DFT results

| crystal | symmetry | case | expt. | theory | remark | result |
|---|---|---|---|---|---|---|
| hexagonal NaAuTe | P6<sub>3</sub>mc, #186 | - | - | PET-MAD-S 1.6 (machine-learned potential) | doubtful | lowest zone-center optical phonon frequency (negative if imaginary) 22.58 cm⁻¹ |
| ilmenite-type MgTiO<sub>3</sub> | - | -1.2% uniaxial strain along [1-100] | unstrained MgTiO3 (R-3): volume 10.26 Å³/atom (diffraction) | rigid-ion Morse (force field) | - | cell volume per atom 10.5 Å³ per atom |
| L1₂-ordered Pt<sub>3</sub>Ag | - | -1.6% uniaxial strain along [001] | - | GGA-PBEsol | - | lowest zone-center optical phonon frequency (negative if imaginary) 120.2 cm⁻¹ |
| trigonal ordered Sn<sub>0.5</sub>Ge<sub>0.5</sub> | P-3m1, #164 | +1.6% biaxial strain in the (0001) plane | - | GGA-PBEsol | - | cell volume per atom 29.4 Å³ per atom |
| ZrSb2O6F2 | P-3m1 | - | - | rVV10 | - | bulk modulus B 45 GPa |
| CdHg4S3Te2 | R3m | - | - | r²SCAN+rVV10 | - | computed energy gap 0.00 eV |
| rhombohedral ScAgSe<sub>2</sub> | R3m, #160 | +1.5% uniaxial strain along [0001] | - | LDA | - | computed energy gap 0.45 eV |
| tetragonal CSi<sub>7</sub> | I-42m, #121 | - | - | PBEsol on HSE06 bands + spin-orbit coupling | - | directionally averaged electron mobility at 300 K 1334 cm²/(V s); basal-plane electron mobility at 300 K 1907 cm²/(V s); electron mobility parallel to c at 300 K 185.8 cm²/(V s); one-third of the trace of the hole mobility tensor at 300 K 555.2 cm²/(V s); hole mobility within the (001) plane at 300 K 556.8 cm²/(V s); μ<sub>h</sub> (∥ c, 300 K) 551.9 cm²/(V s) |